First-principles data

Compound  Symmetry  Case  Method  Remark  Result  experiment
PbSe  -  ultrathin sheet, both in-plane lattice constants changed by -1%  PBEsol  without LO-TO splitting  highest zone-center phonon 168 cm⁻¹  -
cubic Ta  No. 229  -  revPBE  -  volume 18.5 Å³ per atom  volume = 18.01 Å³/atom (diffraction)